With r²SCAN, we obtain for EuB2O3F2 [Pnma] a volume per atom of 9.8 A^3/atom.
With r2SCAN+U, we obtain for CoSO4·H2O [C2/c] a formation energy per atom of -1.43 eV per atom. In experiments on it, the formation enthalpy is -1199 kJ/mol for CoH2SO5 (298.15 K, compiled experimental value).
Calculations on orthorhombic RbCuMn3S4 [Cmme] with r²SCAN yield a formation energy per atom of -1.03 eV per atom.
Calculations on tetragonal Cs3Ba2Pa3O11 [P4/mmm] with r²SCAN yield a volume per atom of 19.2 A^3/atom.
With r²SCAN, we obtain for monoclinic NaSi [C2/c] a volume per atom of 23.7 A^3/atom. In experiments on NaSi (C2/c), the volume is 24.23 Å³/atom (293 K, diffraction).
Calculations on orthorhombic TlCuSb2Te4 [Cmc21] with r2SCAN+rVV10 yield a G of 13 GPa and a tensile modulus of 34 GPa.
Calculations on rhombohedral Cs2BaS2 [R-3m] with r2SCAN+rVV10 yield a theoretical ΔE (lowest direct gap − fundamental gap, free-standing 1L) of 0.00 eV, an isolated-layer ionization energy IE (work function if metallic) of 1.94 eV, a vacuum level offset ΔE_vac between the two sides of an isolated layer of 0.00 eV, a theoretical band gap shift of the free-standing single layer relative to the bulk of -0.99 eV and a net magnetic moment per unit area of a freestanding monolayer of 0 μB per nm².
Calculations on triclinic KBi2Cl7 [P1] with HSE yield a theoretical min. direct gap of 3.86 eV.
Calculations on Lu2CuO4 [Cmce] with r²SCAN yield a highest magnetic moment on any atom of 0.50 μ_B, a μ0M of 0.00 T and a magnetic energy difference ΔE = E_other − EFM (lowest-energy other order) of -104.1 meV per magnetic atom.
With r²SCAN, we obtain for tetragonal Hf5CoIn3 [I4mm] a ρ_calc of 11.75 g/cm^3, a cohesive energy Ec of 5.11 eV per atom and a total density of states (TDOS) at EF of 0.603 per eV per atom.
With r²SCAN, we obtain for PdSe2I [Pmma] a ρ_calc of 6.43 g/cm^3, a cohesive energy Ec of 2.82 eV per atom and a total density of states (TDOS) at EF of 0.33 per eV per atom.
With r2SCAN+U+rVV10, we obtain for calcite-type VBO3 [R-3c] a magnetic moment per atom of 0.40 μB per atom. In experiments on it, the saturation moment per atom is 0.362 μB (single crystal, static magnetisation).